First-principles data

Within r2SCAN+rVV10, Na2U2HfSe6 (C2/m) is found to have an atomic volume of 27.1 Å3/atom.

Within r2SCAN+rVV10, Ag2GeSiTe4 (Fmm2) is found to have an atomic volume of 29.9 Å3/atom.

Within r2SCAN+rVV10, KCuOsCl6 (C2) is found to have an atomic volume of 25.5 Å3/atom.

Within r2SCAN, NiCu4Zn4 (I4/mmm) is found to have an atomic volume of 12.2 Å3/atom.

diboron trioxide (B2O3) (P2_12_12_1) was studied in r2SCAN, where its atomic volume equals 7.2 Å3/atom. In experiments on B2O3 (P3121), the volume is 9.05 Å³/atom (diffraction).

Within r2SCAN, MgIr2Si2 (P4/nmm) is found to have an atomic volume of 15.7 Å3/atom.

CaY5Ag6 (Cmmm) was studied in r2SCAN, where its atomic volume equals 23.9 Å3/atom.

Zr3NiGe2 (Pnma) was studied in r2SCAN, where its atomic volume equals 18.3 Å3/atom.

Within r2SCAN, Cu2Mg3(AsO4)3 (C2/c) is found to have an atomic volume of 11.9 Å3/atom.

CaLaAgIn (F-43m) was studied in r2SCAN, where its atomic volume equals 28.3 Å3/atom.

Ni3PtGa3Al (R3) was studied in r2SCAN, where its atomic volume equals 12.9 Å3/atom.

Within r2SCAN+rVV10, BaAg6Bi2 (P4/mmm) is found to have an atomic volume of 24.0 Å3/atom.